{"formula": "InGaAlP3", "sg": "Cm", "case": "biaxially strained by -0.8% in the (100) plane", "xc": "PBEsol", "computed min. direct gap [eV]": 1.522}
{"formula": "InAgSi2O6", "sg": "I-42m", "case": "at 12 GPa", "xc": "PW91", "computed min. direct gap [eV]": 1.319}
{"formula": "YTaO4", "sg": "P-4m2", "experimental value": "YTaO4 (C2/c): band gap = 5.0 eV (transmittance)", "xc": "GW (G₀W₀@PBE)", "computed min. direct gap [eV]": 4.220}
{"formula": "rhombohedral BiAlO3", "sg": "R3c", "case": "under an applied pressure of 2.5 GPa", "xc": "r2SCAN+rVV10", "computed min. direct gap [eV]": 3.425}
{"formula": "SiP", "case": "two-dimensional structure, lattice parameters set to GeP values", "xc": "PBE0@PBE", "computed min. direct gap [eV]": 3.057}
{"formula": "SiGe3", "sg": "C2/m", "xc": "HSE06", "remark": "doubtful: the step to a band edge, which was taken from another method's bands, may not hold here", "computed min. direct gap [eV]": 1.026}
{"formula": "SnGe3Br8", "sg": "P-6m2", "case": "biaxially strained by -4.5% in the (0001) plane", "xc": "HSE06@PBE", "computed min. direct gap [eV]": 2.547}
{"formula": "Si3N4", "sg": "I-43d", "case": "lattice parameters set to Ge3N4 values", "experimental value": "unstrained Si3N4 (cubic spinel, Fd-3m): band gap = 4.8 eV (powder, soft X-ray absorption and emission spectroscopy)", "xc": "HSE06@PBE", "computed min. direct gap [eV]": 3.999}
{"formula": "Sb2Te3", "sg": "R-3m", "xc": "optB88-vdW", "remark": "doubtful: the gap is so narrow that the bands may be crossed or inverted", "computed min. direct gap [eV]": 0.057}
{"formula": "HgZn3Se2Te2", "sg": "Pmm2", "case": "biaxially strained by -1% in the (001) plane", "xc": "HSE06@PBE", "computed min. direct gap [eV]": 1.076}
{"formula": "HfZrTi2O8", "sg": "Cm", "case": "under uniaxial strain of -1% in the [010] direction", "xc": "HSE06", "computed min. direct gap [eV]": 5.142}
{"formula": "KBiO2", "sg": "R-3m", "case": "under an applied pressure of 15 GPa", "xc": "HSE06@PBE", "computed min. direct gap [eV]": 2.802}
{"formula": "Ge2As2Te5", "sg": "P-3m1", "case": "biaxially strained by -1% in the (0001) plane", "xc": "HSE06@PBE", "computed min. direct gap [eV]": 0.647}
{"formula": "Cs2Tl2I3Cl3", "sg": "R3m", "case": "+1% biaxial strain in the (0001) plane, other dimensions held", "xc": "LDA", "computed min. direct gap [eV]": 0.871}
{"formula": "Pb3Sn2Se2Te3", "sg": "I4mm", "case": "under uniaxial strain of -1.5% in the [110] direction", "xc": "PBEsol", "computed min. direct gap [eV]": 0.333}
{"formula": "Li6SiMoO8", "sg": "Pm", "xc": "PBE0@PBE", "computed min. direct gap [eV]": 5.420}